First-principles data

LDA gives delafossite copper(I) gallium oxide [R-3m] a cell volume per atom of 10.5 Å³ per atom. In experiments on it, the volume is 11.32 Å³/atom (diffraction). optB88-vdW gives LiCaCl3 [R3c] a cell volume per atom of 23.1 Å³ per atom. PET-OMat-S (machine-learned potential) predicts that MoTi [Pm-3m] (remark: without LO-TO splitting) has a highest Γ-point phonon frequency of 243 cm^-1. vdW-DF2 gives Sc6In2O [Fm-3m] a formation energy from the elements of -0.91 eV per atom. PBEsol predicts that ordered In0.75Ga0.25As [P-4m2] (under biaxial strain of +0.75% in the (110) plane) has a strain energy of 0.648 meV atom⁻¹ and an avg. in-plane stress (+ = tension) of 0.549 GPa. optB88-vdW predicts that rocksalt indium mononitride has a cell volume per atom of 13.3 Å³ per atom. As measured, InN (P63mc) has a volume of 15.39 Å³/atom (diffraction). PBEsol gives Be2Si2P3As [C2] a bulk elastic modulus of 94 GPa. r2SCAN predicts that RuAl2 [I4/mmm] has a cell volume per atom of 13.7 Å³ per atom. PBEsol gives Mg2RhAl2In [C2/m] an average DOS within approximately ±0.4 eV of the Fermi level of 0.362 states/eV per atom, a modulus of rigidity (Hill average) of 47.39 GPa, an aggregate Young's modulus Y (VRH) of 120.5 GPa, a maximum phonon frequency at Γ (simulation cell) of 419.3 cm^-1, a ν_VRH of 0.272 and a longitudinal wave velocity of the polycrystalline aggregate of 5.532 km s⁻¹. HISS+SOC gives AgCuSc2Se4 [I-42m] a cell volume per atom of 26.0 Å³ per atom. PBEsol gives Ca2AgAuO4 [C2/m] a reciprocal of the direction-averaged inverse hole effective mass of 0.766 mₑ, a modulus of rigidity (Hill average) of 41.74 GPa, an aggregate Young's modulus Y (VRH) of 110.4 GPa, a ν_VRH of 0.322 and a longitudinal wave velocity of the polycrystalline aggregate of 4.803 km s⁻¹. r²SCAN+D3(BJ) gives zirconium tungstate [P-3m1] an effective mass of electrons of 0.81 mₑ.